First-principles data

crystal; symmetry; case; observed; functional; remark; result
Cd₆S₃SeTe₂; #156; uniaxial strain ∥ [112̄0]: +1.5%, transverse dimensions constant; -; PET-OMAD-S (machine-learned potential); -; "energy relative to the unstrained structure 1.346 meV per atom; uniaxial stress σ (positive in tension) 1.020 GPa"
D022 Ga₃Ta; -; under an applied pressure of 9 GPa; Ga3Ta (I4/mmm) at ambient pressure: a = 3.79, c = 8.94 Å (diffraction); GGA-PBE; -; "lattice parameter a 3.766 Å; c-axis lattice parameter 8.575 Å; ρ_calc 10.65 g/cm3; mean nearest-neighbour (NN) spacing 2.663 Å; distance from tantalum to the closest atom in its first coordination shell 2.663 Å; first-shell Ta bond distance (max.) 2.853 Å"
HfNbTi2Si4; Pmmm; -2% biaxial strain in the (001) plane; -; GGA-PBEsol; -; "lattice parameter a 3.546 Å; lattice constant b 4.354 Å; c-axis lattice parameter 7.723 Å; ρ_calc 6.677 g/cm3; mean nearest-neighbour (NN) spacing 2.593 Å; distance from silicon to the closest atom in its first coordination shell 2.556 Å"
Li₅SbO₅; #12; -; volume 9.64 Å³/atom (diffraction); GGA-PBE; -; cell volume per atom 10.3 Å³ per atom
Al₂Nb₃Mo₃C₄; #164; uniaxial strain ∥ [112̄0]: -1.5%, transverse dimensions constant; -; LAK; -; "D(E) averaged from about 0.4 eV below to about 0.4 eV above EF 0.473 states/eV per atom; energy relative to the unstrained structure 3.865 meV per atom; uniaxial stress σ (positive in tension) -6.193 GPa"
SnSe (stannous selenide); -; ultrathin sheet, at the lattice parameters of GeSe; -; HSE; -; calculated direct band gap 1.745 eV
2H-SnS2; P-3m1; +3.6% shear strain between [1-100] and [0001]; unstrained SnS2 (CdI2 type, P-3m1): smallest direct gap 2.88 eV (single crystal, forbidden direct transitions, optical absorption); PBE0; -; calculated direct band gap 3.401 eV
cubic cadmium zirconate; -; at the lattice parameters of CaZrO₃; -; r²SCAN; without LO-TO splitting; highest Γ-point phonon frequency 611 cm⁻¹
TaZrHfN₃; #156; under an applied pressure of 10 GPa; -; GGA-PBE; -; volume change -3.312 %
huntite-type Ga₃YB₄O₁₂; -; -; -; RPBE; doubtful: it includes the strain energy of another functional's geometry; enthalpy of formation -2.22 eV/atom
KScO2; I41/amd; -; -; vdW-DF; -; cell volume per atom 14.8 Å³ per atom
SrZnOS (strontium zinc oxysulfide); #160; under an applied pressure of 4 GPa; -; GGA-PBE; -; "lattice parameter a 3.720 Å; c-axis lattice parameter 17.21 Å; ρ_calc 4.858 g/cm3; mean nearest-neighbour (NN) spacing 2.382 Å; average Zn-site bond length (6 nearest neighbors) 2.496 Å"
AlGa₂BAs₄; #8; -; -; MACE-MPA-0 (machine-learned potential); without LO-TO splitting; highest Γ-point phonon frequency 422 cm⁻¹
ordered PbSnS₁.₅Se₀.₅; #160; -; -; PET-MAD-S 1.6 (machine-learned potential); -; enthalpy of formation -0.56 eV/atom
AlB5P6; P-62m; -; -; PBE+D3(BJ); doubtful; hole conductivity effective mass (directional harmonic mean) 0.434 mₑ
ε-iron monosilicide; #198; +1.6% axial strain in the [111] direction; unstrained FeSi (cubic B20, P213): highest zone-centre phonon 436 cm⁻¹ (Raman scattering); GGA-PBE; without LO-TO splitting; highest Γ-point phonon frequency 464 cm⁻¹